DFT results

1. CaMg2Bi2 in P-3m1: PET-MAD-S 1.6 (machine-learned potential) mean lattice thermal conductivity at 300 K 3.844 W/(m K), lattice thermal conductivity across the c axis at 300 K 3.838 W/(m K), lattice thermal conductivity along the c axis at 300 K 3.856 W/(m K), mean lattice thermal conductivity at 300 K with a single isotope of each element 3.869 W/(m K) [measured: thermal conductivity = 2.9 W/(m K) (polycrystal, 302 K, less the electrons' part), thermal conductivity = 2.91 W/(m K) (polycrystal, 295 K, less the electrons' part, measured total less Wiedemann-Franz electronic part)]
2. BeCdSSe in P3m1, -2.4% biaxial strain in the (0001) plane: PBEsol (remark: doubtful) mean lattice thermal conductivity at 300 K 4.007 W/(m K), lattice thermal conductivity across the c axis at 300 K 4.524 W/(m K), mean lattice thermal conductivity at 300 K with a single isotope of each element 4.048 W/(m K)